Calculations on barium titanium phosphide (BaTiP₂) (R3̄m) (cell parameters taken from BaHfP₂) with OFR2 yield a density of states within about 0.2 eV of the Fermi level of 0.238 states/eV per atom and a mean Fermi velocity of 4.478 10⁵ m/s.
With r2SCAN+SOC, we obtain for Ta₃Zr₂Fe₂ intermetallic (C2/m) (ε_biax = +2.4% in the (001) plane) a density of states within about 0.2 eV of the Fermi level of 0.939 states/eV per atom.
With r²SCAN, we obtain for Sn₂Hg₂SeTe₃ (C2/m) a density of 7.839 g/cm³, a mean distance to the nearest neighbour of 2.981 Å, a lattice constant a of 14.19 Å, a lattice constant b of 4.287 Å, a lattice constant c of 7.716 Å and a β of the conventional cell of 96.75 °.
With TASK, we obtain for Al₃B₃N₃SbP₂ (P31m) a median energy of the optical transitions of 6.380 eV.
With r²SCAN, we obtain for cesium cadmium iridium chloride (CsCdIrCl₆) (P312) (remark: without LO-TO splitting) a highest zone-center phonon of 322 cm-1.
Calculations on hafnium manganese selenide (HfMnSe₄) (C2/m) with DFT-LDA yield a magnetic moment of 0.5 μB/atom.
With r²SCAN, we obtain for strontium magnesium chloride (Sr₂MgCl₆) (C2/m) a formation energy of -2.5 eV/atom.
With DFT-LDA, we obtain for ScSiS3 (P-31m) a volume of 20 Å³/atom.
Calculations on TlRbLi2TeSe (Pm) (+1.5% biaxial strain in the (001) plane) with HSE yield a calculated smallest direct gap of 2.235 eV.
Calculations on zirconium palladium silicide (ZrPdSi) (Pnma) (ε_biax = +3% in the (001) plane) with r²SCAN yield a lattice constant a of 6.834 Å, a lattice constant b of 4.017 Å, a lattice constant c of 7.463 Å, a density of 7.319 g/cm³, a mean distance to the nearest neighbour of 2.605 Å and a shortest distance from Zr to its first shell of neighbours of 2.798 Å. Measurements on ZrPdSi (Pnma) find a = 6.59, b = 3.89, c = 7.57 Å (quoted from experiment, on the paper's own axes).
Calculations on Zn₃CdS₃Se (Pmm2) with r²SCAN yield a calculated smallest direct gap of 1.964 eV.
Calculations on CuNb₆AsP (P6̄) (ε_biax = +2.4% in the (0001) plane) with r²SCAN yield a strain normal to the (0001) plane of -2.402 %.
Calculations on TaNb₂Ru₈Co intermetallic (Cm) with GGA-PBEsol yield a volume of 14 Å³/atom.
Calculations on Ag2CuIn4 (C2/m) with r2SCAN-L yield a density of states within about 0.2 eV of the Fermi level of 0.382 states/eV per atom.
With PBEsol+DMFT, we obtain for HfZrTiVS8 (P2/m) a largest lasting moment of a d shell in the paramagnet of 0.970 μB, a largest instantaneous moment of a d shell of 1.906 μB and a mass enhancement of the quasiparticles of 1.813.
Calculations on As₂O₃ (diarsenic trioxide) (R3m) (-1% uniaxial strain parallel to [11̄00]) with HSE06+BSE yield a refractive index at 589 nm with excitons of 2.021. Measurements on unstrained As2O3 (cubic (arsenolite), Fd-3m) find a refractive index of 1.755 (single crystal, at 589 nm).
With GLLB-SC, we obtain for GeClBr (C2/m) a hole mass (harmonic mean over directions) of 1.959 m_e.
With SevenNet-0 (machine-learned potential), we obtain for Mg6Pd2AlGa (Pmm2) (-0.5% uniaxial strain along [010]) (remark: doubtful: it relaxed to a cell whose proportions differ from the given one's by over 8%) an energy relative to the unstrained cell of 0.062 meV/atom and a uniaxial stress, positive in tension of -0.207 GPa.
With r2SCAN+D4, we obtain for KrF2 (P42/mnm) (at 4 GPa) a volume of 17 Å³/atom.
Calculations on CrCd3 (Pm-3m) with r2SCAN+SOC (remark: not the ground state) yield a calculated band gap of 0.0 eV.
Calculations on ZrPd intermetallic (P4/nmm) with SCAN yield a density of states within about 0.2 eV of the Fermi level of 0.826 states/eV per atom and a mean Fermi velocity of 2.933 10⁵ m/s.
With r²SCAN, we obtain for CoCaS₂O₈ (C2/m) (+0.5% uniaxial strain parallel to [100]) a largest spin moment on one atom of 2.730 μB, an energy relative to the unstrained cell of -0.016 meV/atom and a uniaxial stress, positive in tension of 0.361 GPa.
With GGA-PBEsol, we obtain for zirconium molybdenum tungsten oxide (ZrMoWO₈) (Cm) (P = 6 GPa) a calculated band gap of 3.1 eV.
Calculations on CaNiO2 (P4/mmm) (at 4 GPa) with SevenNet-0 (machine-learned potential) yield a volume of 12 Å³/atom.